We ran GFN1-xTB (tight binding) on BN (space group P-6m2, No. 187) (ε_biax = +3% in the (0001) plane) and found that its calculated E_g^dir is 3.739 eV. When BN (hexagonal (layered), P63/mmc) is measured, the smallest direct gap is 6.42 eV (film, 300 K, photocurrent excitation spectroscopy).